First-principles data

PET-OMat-S (machine-learned potential) predicts that MgHgSeTe (space group P3m1, #156) has a lowest q = 0 optical phonon frequency ν<sub>opt</sub> (minus sign if imaginary) of 19.61 cm⁻¹.
r2SCAN+D3(BJ) predicts that KClF6 (space group R-3) (+1.5% uniaxial strain along [11-20]) has a calculated E<sub>gap</sub> of 3.54 eV.
r2SCAN+D3(BJ) gives 3R-molybdenum disulfide a volume per atom of 17.8 Å3/atom. In experiments on MoS2 (R3m), the volume is 17.68 Å³/atom (diffraction).
SevenNet-l3i5 (machine-learned potential) predicts that Ba<sub>2</sub>SrTiSn<sub>2</sub>O<sub>9</sub> (space group P-3m1, #164) has a formation enthalpy of -2.49 eV/atom.